Cr3Si-type Mo3Pt; DFT (r2SCAN); ρ 12.92 g/cm³; average nearest-neighbor distance 2.568 Å; cell length a 4.989 Å; avg. distance from Pt to its 12 NNs 2.789 Å [lab value: a = 4.989 Å (A15)]
B2 AuZn (space group Pm-3m); DFT (r2SCAN); ρ 13.96 g/cm³; average nearest-neighbor distance 2.727 Å; cell length a 3.149 Å; average nearest-neighbor distance at the 8-coordinate Zn site 2.727 Å [lab value: a = 3.15 Å (β' cP2)]
K2CaI3Br (space group Cm); DFT (r2SCAN); ρ 3.496 g/cm³; average nearest-neighbor distance 3.176 Å; cell length a 14.34 Å; unit-cell edge length b 4.516 Å; cell parameter along the c axis 9.693 Å; angle between the a and c axes of the conventional cell 118.8 deg
In2AlGaP2Sb2 (space group Cm, monoclinic); DFT (r2SCAN); ρ 4.827 g/cm³; average nearest-neighbor distance 2.505 Å; cell length a 14.16 Å; unit-cell edge length b 4.238 Å; cell parameter along the c axis 7.355 Å; angle between the a and c axes of the conventional cell 100.0 deg
Nb10AgAu (space group C2/m, monoclinic); DFT (PBEsol); ρ 9.812 g/cm³; average nearest-neighbor distance 2.786 Å; cell length a 6.770 Å; unit-cell edge length b 9.205 Å; cell parameter along the c axis 6.910 Å; angle between the a and c axes of the conventional cell 104.1 deg
BiSbSSe2 (space group P3m1, trigonal); r2SCAN+D3(BJ); ρ 6.298 g/cm³; average nearest-neighbor distance 2.829 Å; cell length a 4.031 Å; cell parameter along the c axis 9.755 Å; average nearest-neighbor distance at the 6-coordinate Bi site 2.899 Å
Pt6Ge2Si (space group P-62m, hexagonal); DFT (PBEsol); ρ 16.64 g/cm³; average nearest-neighbor distance 2.475 Å; cell length a 6.605 Å; cell parameter along the c axis 3.549 Å; average distance from the Pt site to its first coordination shell 2.804 Å
iridarsenite (IrAs2) (space group P2_1/c, monoclinic); DFT (r2SCAN); ρ 10.73 g/cm³; average nearest-neighbor distance 2.442 Å; cell length a 6.089 Å; unit-cell edge length b 6.097 Å; cell parameter along the c axis 6.189 Å; angle between the a and c axes of the conventional cell 112.9 deg [lab value: density = 10.92 g/cm³ (iridarsenite), a = 6.055, b = 6.072, c = 6.159 Å (powder, on the paper's own axes)]
CuScW2O8 (space group C2/c, monoclinic); hybrid DFT (HSE06); ρ 7.188 g/cm³; average nearest-neighbor distance 1.870 Å; cell length a 9.626 Å; unit-cell edge length b 11.73 Å; cell parameter along the c axis 4.945 Å; angle between the a and c axes of the conventional cell 90.73 deg
BaBiAs (space group P21/m); DFT (r2SCAN); ρ 6.830 g/cm³; angle between the a and c axes of the conventional cell 102.5 deg; average nearest-neighbor distance at the 2-coordinate Bi site 3.057 Å
Cs2BaCaZnSe4 (space group Cm, monoclinic); DFT (r2SCAN); ρ 4.151 g/cm³; average nearest-neighbor distance 2.912 Å; cell length a 17.82 Å; unit-cell edge length b 4.545 Å; cell parameter along the c axis 8.636 Å; angle between the a and c axes of the conventional cell 109.4 deg
BaSr3Mg2As2P2 (space group Cm, monoclinic); DFT (r2SCAN); ρ 3.794 g/cm³; average nearest-neighbor distance 2.818 Å; cell length a 16.47 Å; unit-cell edge length b 4.395 Å; cell parameter along the c axis 7.989 Å; angle between the a and c axes of the conventional cell 90.82 deg
TiFe4S4 (space group I4/m, tetragonal); DFT (r2SCAN) (remark: doubtful); ρ 4.731 g/cm³; average nearest-neighbor distance 2.374 Å; cell length a 9.075 Å; cell parameter along the c axis 3.405 Å; avg. distance from Ti to its 5 NNs 2.515 Å; avg. distance from Fe to its 5 NNs 2.448 Å
C54 TiGe2 (space group Fddd, orthorhombic); DFT (r2SCAN); ρ 6.754 g/cm³; average nearest-neighbor distance 2.619 Å; cell length a 5.038 Å; unit-cell edge length b 8.624 Å; cell parameter along the c axis 8.743 Å; average nearest-neighbor distance at the 10-coordinate Ge site 2.785 Å [lab value: density = 6.69 g/cm³ (TiSi2 type, X-ray), a = 8.611, b = 5.031, c = 8.789 Å (powder XRD, on the paper's own axes)]
ordered LiMg0.5Zn0.5 (space group Fm-3m, cubic); DFT (r2SCAN); ρ 2.583 g/cm³; average nearest-neighbor distance 2.786 Å; cell length a 6.434 Å; average nearest-neighbor distance at the 8-coordinate Zn site 2.786 Å
ordered In0.75Al0.25As (space group Amm2, orthorhombic); DFT (r2SCAN); ρ 5.165 g/cm³; average nearest-neighbor distance 2.550 Å; cell length a 4.241 Å; unit-cell edge length b 8.484 Å; cell parameter along the c axis 11.99 Å; average nearest-neighbor distance at the 4-coordinate As site 2.599 Å